| Formula | Space group | System | Theory | Remark | Result | measured |
|---|---|---|---|---|---|---|
| Ta4Re2MoIr | No. 47 | - | LDA | - | formation energy per atom -0.4 eV atom⁻¹ | - |
| Ba2AgZn3Sb4 | No. 115 | - | HSE06 | - | K0 49 GPa | - |
| post-perovskite MgGeO3 | Cmcm | - | HISS+SOC | - | calculated bandgap energy 6.0 eV | MgGeO3 (Pbca): optical gap = 5.68 eV (polycrystal, 295 K, diffuse reflectance) |
| Ca2MnPd3As4 | No. 115 | - | r2SCAN | - | near-Fermi-level density of states (DOS, window half-width ≈ 0.4 eV) 0.350 states/eV per atom; electron spin polarization in an energy window around EF 2.05 %; largest local magnetic moment (spin contribution) 4.052 μ_B | - |
| chalcopyrite ZnGeAs2 | I-42d | Rh substituting for Zn, 1 in 8 | PET-OMAD-S+D3(BJ) (machine-learned potential) | - | energy of substitution 0.9 eV | - |
| Ca2TaPt3Si4 | No. 115 | point defect Va_Ta^×, 40-site supercell, all Δμ = 0 relative to the elemental phases | HSE06 | doubtful: it includes the strain energy of another functional's geometry | formation enthalpy 1.8 eV | - |
| HgZn2SSe2 | No. 119 | point defect Se_S^×, 30-site supercell, all Δμ = 0 relative to the elemental phases | WC | doubtful: it includes the strain energy of another functional's geometry | formation enthalpy 0.3 eV | - |
| Ba2Pt6GaAs (11-20) | No. 166 | t_film = 13.4 Å | r2SCAN | - | near-Fermi-level density of states (DOS, window half-width ≈ 0.2 eV) 0.412 states/eV per atom | - |
| Pd5Zn2Al (100) | No. 139 | t_film = 10.0 Å | PBEsol | - | near-Fermi-level density of states (DOS, window half-width ≈ 0.2 eV) 0.366 states/eV per atom | - |
| Co2Cu2Al (10-11) | No. 166 | t_film = 6.6 Å | PBEsol+DMFT | - | calculated bandgap energy 0.0 eV | - |
| SnSi2N4 | No. 9 | point defect C_N (site 2 of 4), 1/16 substitution | MACE-MPA-0+D3(BJ) (machine-learned potential) | - | energy of substitution 2.5 eV | - |
| Nb2CrRuN2 | P4mm | (110) surface, 8.5 Å film | WC | - | WF 3.6 eV | - |
| La2PtGe3 | No. 25 | point defect Ba_La (next to 10 Ge and 2 Pt), 1/8 substitution | HSE06 | - | energy of substitution 1.2 eV | - |
| Chevrel-phase YMo6S8 | - | point defect Va_S^× (next to 4 Mo), 30-site supercell, all Δμ = 0 relative to the elemental phases | r²SCAN+SOC | doubtful: it includes the strain energy of another functional's geometry | formation enthalpy 3.7 eV | - |
| monoclinic LaTaO4 | - | point defect Pb_Ta, 25% Pb substitution | r²SCANh | - | calculated largest spacing between adjacent energy levels near the Fermi level 2.191 eV; calculated occupied-unoccupied gap 1.405 eV; net spin magnetization integrated over the cell 1 μ_B; largest local magnetic moment (spin contribution) 0.447 μ_B | - |
| ZrTiV2N4 | R3m | - | MVS | - | near-Fermi-level density of states (DOS, window half-width ≈ 0.4 eV) 0.597 states/eV per atom | - |
| rock-salt ScN | Fm-3m | Lu substituting for Sc, 1 in 16 | r2SCAN | - | a 4.514 Å; average of the 6 shortest interatomic distances from the doping site 2.292 Å; lattice volume change on a per-atom basis 1.079 % | - |
| GdSn3 | No. 123 | point defect Sr_Gd, 1/8 substitution | PBEsol | - | near-Fermi-level density of states (DOS, window half-width ≈ 0.4 eV) 0.814 states/eV per atom; electron spin polarization in an energy window around EF -5.74 %; net spin magnetization integrated over the cell 6.864 μ_B; largest local magnetic moment (spin contribution) 6.967 μ_B | - |
| Ca2PbSnO6 | P21/c | (010) surface, 8.7 Å film | AM05 | doubtful: it includes the strain energy of another functional's geometry | γ_surf 1.2 J/m^2 | - |
| Ca3Ag2Ge4 (010) | No. 12 | t_film = 6.5 Å | HSE06 | doubtful: it includes the strain energy of another functional's geometry | γ_surf 0.8 J/m^2 | - |
| YRuIrSi2 | No. 119 | - | r²SCAN+SOC | - | near-Fermi-level density of states (DOS, window half-width ≈ 0.4 eV) 0.327 states/eV per atom | - |
| PdTl2 (101) | No. 140 | t_film = 4.4 Å | r2SCAN | - | ⟨dNN⟩ 2.819 Å; distance between the top and bottom atomic planes of the slab 3.585 Å; smallest interatomic separation 2.804 Å | - |
| La3LuCo2Sn5 | No. 8 | - | r2SCAN | - | formation energy per atom -0.6 eV atom⁻¹ | - |
| ZnPbSe2 | No. 123 | - | PBEsol | doubtful: two programs disagree under PBEsol | spectral reflectance at 589 nm 55.59 %; Im(ñ) at 589 nm 3.343 | - |